Simulation summary

## zirconia in P4_2/nmc, no. 137, (100)-oriented surface, thickness t = 5.4 Å
DFT-LDA results
theoretical band gap: 2.5 eV
measured: bulk ZrO2 (tetragonal, P42/nmc): band gap 5.8 eV

## tetragonal rutile tin dioxide, (001)-oriented surface, thickness t = 6.4 Å
revPBE results
theoretical band gap: 0.8 eV
measured: bulk SnO2 (P42/mnm): band gap 3.6 eV (300 K, optical)

## In2CuAu3, (110)-oriented film, ~8 Å thick, outermost In replaced by Sn
DFT (PBEsol) results
theoretical band gap: 0.0 eV

## PtS2 in P-3m1, sheet, 2 layers
HSE06 hybrid DFT results
theoretical band gap: 1.5 eV
measured: PtS2 (1T layered, P-3m1): band gap 1.03 eV (few layers, film, 3.8 nm, 77 K, STS)

## barium chloride, (110)-oriented film, thickness: approx. 10 Å
HSE06@PBE results
theoretical band gap: 6.0 eV

## NiPtSi2 in Pmn2_1, no. 31, (010)-oriented surface, thickness t = 5.4 Å
DFT (PBEsol) results
theoretical band gap: 0.0 eV

## WSSe in P-3m1, no. 164
r²SCAN+rVV10 results
theoretical band gap: 0.8 eV
measured: WSSe (P3m1): optical gap 1.89 eV (film, 1 layer, 4 K, reflectance contrast and photoluminescence)

## SnCO4 in I-4, no. 82
HSE06@PBE results
theoretical band gap: 4.3 eV

## chalcopyrite silver aluminum selenide, (110)-oriented surface, thickness t = 6.3 Å
DFT-LDA results
theoretical band gap: 1.2 eV
measured: bulk AgAlSe2 (I-42d): band gap 2.7 eV (powder, diffuse reflectance)

## α-MoO3 in Pnma, sheet, 2 layers
rev-vdW-DF2 results
theoretical band gap: 1.7 eV
measured: bulk MoO3 (orthorhombic alpha-MoO3, Pnma): band gap 3.2 eV

## 6R-calcium disilicide, (11-20)-oriented surface, thickness t = 3.9 Å
DFT (PBE) results
theoretical band gap: 0.0 eV
measured: bulk CaSi2 (6-layer polytype, R-3m): band gap 0 eV (metallic, no gap)

## NiCoV2SiGe in I2_12_12_1, no. 24
BLYP results
theoretical band gap: 0.0 eV

## ordered Hf0.5Zr0.5O2 in P2_1/m, no. 11
HSE06@PBE results
theoretical band gap: 6.3 eV

## α-quartz GeO2 in P3221, (0001) surface, 7.7 Å film
HSE06@PBE results
theoretical band gap: 4.3 eV
measured: bulk GeO2 (hexagonal, quartz type, P3121): band gap 6.6 eV

## alpha-PbO in P4/nmm
LDA (VWN) results
theoretical band gap: 1.3 eV
measured: band gap 1.9 eV (litharge (α, tetragonal))

## α-GeTe in R3m, (11-20) surface, 8.4 Å film
DFT (PBE) results
theoretical band gap: 0.7 eV
measured: bulk GeTe (R3m): optical gap 0.8 eV (crystalline, approximate absorption edge, probably Burstein-shifted above the true gap)

## ordered Zr0.5Ti0.5O2 in P2/c, no. 13
DFT-LDA results
theoretical band gap: 2.6 eV
measured: Zr0.5Ti0.5O2 (alloy, Pbcn): band gap 3.65 eV (diffuse reflectance at room temperature)

## gallium(II) sulfide in R3m, no. 160
HSE06@PBE results
theoretical band gap: 2.2 eV
measured: GaS (3-layer polytype, R3m): band gap 2.53 eV (nanostructure, optical)

## BiSbI6 in R-3
AM05 results
theoretical band gap: 2.1 eV

## BaCeO2F2 in R3m
PBE+U results
theoretical band gap: 2.2 eV

## tetragonal sodium niobate in P4/mbm, no. 127
optB88-vdW results
theoretical band gap: 1.7 eV
measured: NaNbO3 (Pbcm): band gap 3.48 eV

## PtHfSSe3 in Cm, no. 8
PBE+D3(BJ) results
theoretical band gap: 0.3 eV

## antimony arsenide in C2/m, no. 12
rev-vdW-DF2 results
theoretical band gap: 0.0 eV
measured: SbAs (R3m): band gap 0 eV (metallic, no gap)

## ordered Ga0.75Al0.25P0.5As0.5 in Cm, no. 8, (010)-oriented surface, thickness t = 5.9 Å
HSE06@PBE results
theoretical band gap: 0.9 eV